TPSS gives neutral H at an interstitial site in lithium antimonide LiSb [P4/mmm, #123] (32-site supercell) (remark: doubtful) a density of states within about 0.4 eV of the Fermi level of 0.310 states/eV per atom.
PET-OMat-S (machine-learned potential) gives Fe2PtPd [Pmmm] (remark: without LO-TO splitting) a highest zone-center phonon of 255 cm-1.
PET-OMat-S (machine-learned potential) gives δ-Al3Ni2 a volume of 13.8 Å³/atom.
r2SCAN predicts that ordered Sn0.25Ge0.75O2 [C2, #5] has a volume of 15.3 Å³/atom.
r2SCAN predicts that intermetallic Ni2Cu3 [C2/m, #12] has a shortest distance between two atoms of 2.478 Å.
PBEsol gives ordered Ta0.5Nb0.5As0.5P0.5 [Pc, #7] (remark: doubtful: it includes the strain energy of another functional's geometry) a formation energy of -0.85 eV/atom.
PBE gives As substituting for Si in LaRuSi [P4/nmm] (1 in 8) a lattice constant a of 4.250 Å, a lattice constant c of 7.191 Å, a mean distance from the doped site to its 4 nearest neighbours of 2.520 Å and a change in volume per atom of 0.093 %.
PBEsol gives a neutral native Al interstitial in wurtzite aluminum nitride (48-atom cell, N-rich growth conditions) a formation energy of 12.26 eV.
PBE predicts that the titanium niobium oxide TiNbO4 [I-4m2, #119] has a density of states within about 0.2 eV of the Fermi level of 0.568 states/eV per atom, a spin polarisation near the Fermi level of 58.99 % and a largest spin moment on one atom of 0.311 μB.
PBEsol gives a (110)-oriented surface of half-Heusler MgPtSb [F-43m, #216] (d_slab = 4.5 Å) (remark: doubtful: it includes the strain energy of another functional's geometry) a surface energy of 1.08 J/m2.
HSE06 predicts that a (110)-oriented surface of ordered Cd0.5Zn0.5Te [I-42d, #122] (d_slab = 6.7 Å) has an electron affinity of 3.41 eV.
r2SCAN predicts that a Fe dopant on a Ni site in intermetallic NiZnAl4 [I422, #97] (substituted fraction x = 1/4) has a density of states within about 0.4 eV of the Fermi level of 0.373 states/eV per atom.
PET-OMat-S (machine-learned potential) gives C2 Si1 W1 [P3m1, #156] a shear modulus (Hill average) of 82.29 GPa, a Young's modulus (Hill average) of 219.1 GPa, an elastic constant C11 of 339.4 GPa, an elastic constant C12 of 184.1 GPa, an elastic constant C13 of 110.1 GPa and an elastic constant C33 of 460.9 GPa.
PBEsol gives ordered Sn0.25Si0.75 [P21/m, #11] a density of states within about 0.4 eV of the Fermi level of 0.196 states/eV per atom.
LAK predicts that a neutral Li interstitial in GeSi2N4 [I-42d] (28-atom cell, from the pure elements) (remark: doubtful: it includes the strain energy of another functional's geometry) has a formation energy of 4.05 eV.
optB88-vdW gives the zirconium tin selenide ZrSnSe4 [P2/m, #10] a formation energy of -0.80 eV/atom.
PBEsol predicts that a (010)-oriented surface of intermetallic RuCoNi [P21/m, #11] (d_slab = 3.8 Å) has a surface energy of 2.95 J/m2.
r2SCAN predicts that tritin tetroxide (Sn3O4) [P42/mbc, #135] has a hole mass (harmonic mean over directions) of 1.134 m_e and a highest zone-centre vibration of the computed cell of 621.7 cm⁻¹.
vdW-DF predicts that C1 Ge1 S1 Zn1 [I212121, #24] has a calculated widest gap near the Fermi level of 0.690 eV and a calculated gap between filled and empty levels of 0.690 eV.
When InTe (Fm-3m) is measured, the volume is 29.22 Å³/atom (diffraction). MACE-MPA-0 (machine-learned potential) predicts that indium monotelluride (InTe) [I4/mcm, #140] has a volume of 33.9 Å³/atom.
PBE predicts that a (11-20)-oriented surface of ordered In0.4Ga0.6As [R3m, #160] (d_slab = 8.4 Å) has an ionization potential of 4.94 eV.
LDA predicts that a neutral vacant Hf site in Ca1 F2 Hf1 O2 [R3m, #160] (24-atom simulation cell, with respect to the elemental phases) (remark: doubtful) has a formation energy of 17.76 eV.
PBE+D3 gives a sheet of germanium phosphide (GeP) [C2/m, #12] (1L) an electron effective mass of 0.26 m_e.
PBEsol predicts that the (100) surface of FeB-type HfSi [Pnma] (3.4 Å film) has a work function of 3.28 eV.